Calculated properties

compound & symmetry & system & functional & remark & result & measured \\
\hline
In2 S5 Zn2 & R3m & - & LDA & - & V/N 20.9 Å^3/atom & volume 22.00 Å³/atom (diffraction) \\
rutile tin dioxide & - & - & r²SCANh & without LO-TO splitting & maximum zone-center phonon frequency (no LO-TO splitting) 783 cm^-1 & highest zone-centre phonon 776 cm⁻¹ (rutile, single crystal, B2g, Raman) \\
eskolaite (chromia) & - & - & BEEF-vdW & - & computed bandgap 1.72 eV & band gap 3.5 eV (eskolaite) \\
TlBiS$_{2}$ (thallium bismuth sulfide) & R$\bar{3}$m & geometry optimized at the r²SCAN+rVV10 level & DD-r²SCANH & - & computed minimum vertical gap between the valence and conduction bands 0.92 eV & band gap 0.4 eV \\
O6 Rb1 Sc1 Se2 & P6$_{3}$mc & - & HSE06 & - & ΔH$_{f}$ -1.80 eV atom⁻¹ & - \\
quartz-type germanium dioxide & - & - & revPBE+D3 & - & lattice constant a 4.974 angstrom; lattice constant c 5.727 angstrom & a = 4.987, c = 5.652 Å (α-quartz type, 299 K) \\
Co2 Na7 O6 & C2/c & at the r2SCAN geometry & HISS & - & computed bandgap 1.89 eV & - \\
wurtzite-derived beryllium silicon nitride & - & - & vdW-DF3-opt2 & - & computed bandgap 5.12 eV & - \\
Au3 Hf1 & Pmmn & - & optB88-vdW & - & lattice constant a 4.847 angstrom; cell parameter along the b axis 6.119 angstrom; lattice constant c 4.942 angstrom & - \\
vacancy-ordered double perovskite cesium tellurium bromide & Fm$\bar{3}$m & - & optB86b-vdW & - & ΔH$_{f}$ -1.15 eV atom⁻¹ & - \\
C49 zirconium disilicide & - & - & optB86b-vdW & - & ΔH$_{f}$ -0.68 eV atom⁻¹ & formation enthalpy -159 kJ/mol (298 K) \\
B4 Be4 Na2 O11 & P1 & - & LDA & - & ΔH$_{f}$ -2.79 eV atom⁻¹ & - \\
B2 PdAl & Pm$\bar{3}$m & - & vdW-DF3-opt2 & - & V/N 14.3 Å^3/atom & - \\
Bi1 O8 Se2 V1 & P2$_{1}$/c & - & vdW-DF-cx & - & V/N 13.6 Å^3/atom & volume 13.71 Å³/atom (293 K, diffraction) \\
tetragonal bismuth oxyiodide & - & - & r²SCAN+rVV10 & - & computed bandgap 1.90 eV & band gap 1.77 eV \\
Ru2 Si2 U1 & I4/mmm & - & HSE06 & without LO-TO splitting & maximum zone-center phonon frequency (no LO-TO splitting) 418 cm^-1 & highest zone-centre phonon 434 cm⁻¹ (body-centred tetragonal, single crystal, 300 K, Raman scattering) \\
rutile-type iron(II) fluoride & - & - & vdW-DF-cx & - & isotropic shear modulus 31.0 GPa; E (polycrystalline average) 84.6 GPa; Poisson's ratio (polycrystalline average) 0.362; elastic stiffness c11 115 GPa; elastic stiffness c12 93.2 GPa; elastic stiffness c13 87.7 GPa & C11 121.1 GPa (298 K), C12 98.72 GPa (1.5 K), C13 93 GPa (at 1.5 K) \\
cubic lutetium oxide & - & - & r²SCANh & - & compression modulus 166 GPa & bulk modulus 139 GPa (293 K) \\
chalcopyrite cadmium tin phosphide & I$\bar{4}$2d & geometry optimized at the r²SCAN+rVV10 level & LC-ωPBE & - & computed bandgap 5.67 eV & band gap 1.23 eV (77 K, direct, A transition, photoluminescence) \\
In2 Li2 S6 Si1 & Cc & - & B3LYP & - & lattice constant a 12.394 angstrom; cell parameter along the b axis 7.220 angstrom; lattice constant c 12.382 angstrom; unit-cell angle β 109.94 degrees & a = 12.074, b = 7.022, c = 12.08 Å (single crystal, 296 K, single-crystal diffraction, on the paper's own axes) \\
wurtzite cadmium selenide & - & - & RPBE & the highest of several in any direction & ω$_{LO}$(q → 0) 183 cm^-1 & zone-centre LO phonon 211 cm⁻¹ \\
Ir$_{2}$S$_{3}$ (iridium(III) sulfide) & Pbcn & - & BEEF-vdW & - & lattice constant a 8.572 angstrom; cell parameter along the b axis 6.082 angstrom; lattice constant c 6.220 angstrom & - \\
Cu2ZnSiS4 & Pmn21 & - & r²SCAN+D4 & - & lattice constant a 7.279 angstrom; cell parameter along the b axis 6.383 angstrom; lattice constant c 6.093 angstrom & a = 7.437, b = 6.4, c = 6.139 Å (single crystal, 296 K, single-crystal X-ray diffraction, on the paper's own axes) \\
NaMnF3 & Pnma & - & vdW-DF2 & in its own antiferromagnetic order & magnetic moment 0.00 μB per atom & - \\
YFe3 & R-3m & - & PET-OMATPES (a learned potential that was trained on r²SCAN), at its own relaxed structure and not DFT's & - & ΔH$_{f}$ 0.02 eV atom⁻¹ & - \\
Nd2Zr2O7 & Fd-3m & - & r²SCANh & the highest of several & ω$_{LO}$(q → 0) 678 cm^-1 & - \\
orthorhombic SiS2 & Ibam & - & PBEsol & - & V/N 26.2 Å^3/atom & volume 24.96 Å³/atom (diffraction) \\
Cu2O(SO4) & C2/m & - & r2SCAN & in its own antiferromagnetic order & magnetic moment 0.00 μB per atom & CuS0.5O2.5 (alloy, C2/m): saturation moment per atom 0.0575 μB (along b, 1.5 K, neutron diffraction) \\
Br2 Cu1 O2 Sr2 & I4/mmm & - & PBE+D3 & - & V/N 19.4 Å^3/atom & volume 19.50 Å³/atom (diffraction) \\
orthorhombic strontium plumbate & Pnma & - & SCAN & - & V/N 14.7 Å^3/atom & volume 14.54 Å³/atom (diffraction) \\
Na$_{2}$Ti$_{6}$O$_{13}$ (sodium hexatitanate) & C2/m & - & HSE06 & - & V/N 12.1 Å^3/atom & volume 12.20 Å³/atom (diffraction) \\
Nb$_{5}$Si$_{3}$ (pentaniobium trisilicide) & I4/mcm & - & BLYP & - & lattice constant a 6.683 angstrom; lattice constant c 12.077 angstrom & a = 6.56 Å (α, Cr5B3 type) \\